Computed values

Pb2TiMnO6 (P4/mmm, No. 123) by LDA => volume 11.3 Å³ per atom
AlB3N4 (Pmm2, No. 25), at 1.5 GPa by HSE06 => calculated smallest direct gap 4.133 eV
Hg2SSe (P3m1, No. 156), +1% uniaxial strain along [0001] by PET-OMat-S (machine-learned potential) => energy relative to the unstrained cell 0.529 meV/atom, uniaxial stress, positive in tension 0.585 GPa
orthorhombic perovskite barium metatitanate, +3% uniaxial strain along [010] by PET-OMat-S (machine-learned potential) => energy relative to the unstrained cell 4.937 meV/atom, uniaxial stress, positive in tension 3.588 GPa
Sb2AlP3 (Cm, No. 8) by r2SCAN+rVV10 (remark: doubtful: it includes the strain energy of another functional's geometry) => formation energy 0.01 eV per atom
CdHgSTe (P3m1), +1% biaxial strain in the (0001) plane by Stillinger-Weber (force field) (remark: without LO-TO splitting) => highest zone-center phonon 323 cm⁻¹
In4TeSe2S (Cm, No. 8) by HSE06@PBE => calculated band gap 0.64 eV
Pb2ZrRuO6 (P4/mmm, No. 123) by AM05 (remark: doubtful: it includes the strain energy of another functional's geometry) => formation energy -1.72 eV per atom
Cd5Se2Te3 (I-4m2, No. 119) by PBE => hole mass (harmonic mean over directions) 0.118 m_e
BaSrHfTiO6 (P4/nmm, No. 129), -0.75% biaxial strain in the (001) plane by r2SCAN => energy relative to the unstrained cell 1.832 meV/atom, mean in-plane stress, positive in tension -2.984 GPa
Ga2NP (P-6m2, No. 187) by vdW-DF2 (remark: doubtful: it relaxed to a cell whose proportions differ from the given one's by over 8%) => volume 22.1 Å³ per atom
Bi2RuFeO6 (Pmm2, No. 25) by rev-vdW-DF2 (remark: doubtful) => magnetic moment 0.33 μB per atom
RbTaO3 (rubidium tantalate) (Amm2, No. 38) by r2SCAN+D3(BJ)-ATM => volume 13.2 Å³ per atom; vs experiment: RbTaO3 (C2/m): volume = 16.53 Å³/atom (diffraction)
Al4Sb3As (P-43m, No. 215) by r2SCAN => volume 27.8 Å³ per atom
Au2O (Pn-3m) by PET-MAD-S 1.6 (machine-learned potential) => volume 17.6 Å³ per atom
V2CN (P4/mmm, No. 123) by GFN1-xTB (tight binding) => volume 8.5 Å³ per atom
HfWN2 (P-6m2) by r2SCAN => volume 11.0 Å³ per atom
MgCd2ZnO4 (P3m1, No. 156) by SevenNet-0 (machine-learned potential) => bulk modulus 102 GPa
Ga2BAl3N6 (P31m, No. 157), -1% biaxial strain in the (0001) plane by PBEsol => calculated band gap 3.49 eV
Heusler Co2FeGe (Fm-3m, No. 225) by PBEsol => density 8.998 g/cm³, mean distance to the nearest neighbour 2.453 Å, lattice constant a 5.666 Å, mean distance from the Fe site to its 8 nearest neighbours 2.453 Å; vs experiment: a = 5.743 Å
HfZr3Nb2N6 (P3m1), +1% biaxial strain in the (0001) plane, other dimensions held by PBEsol (remark: doubtful) => energy relative to the unstrained cell 4.559 meV/atom
Fe2Co3Pt3 (P-4m2, No. 115), +4.5% shear strain between [001] and [100] by PBE => density of states within about 0.2 eV of the Fermi level 0.827 states/eV per atom, spin polarisation near the Fermi level -46.42 %, largest spin moment on one atom 2.941 μB
MoGeSi (I4mm, No. 107), +1.5% uniaxial strain along [110] by PBE => volume 14.6 Å³ per atom
GaAlCO (P63mc, No. 186), on the lattice of InAlCO by PBEsol => lowest optical phonon at the zone centre (negative if imaginary) -67.68 cm⁻¹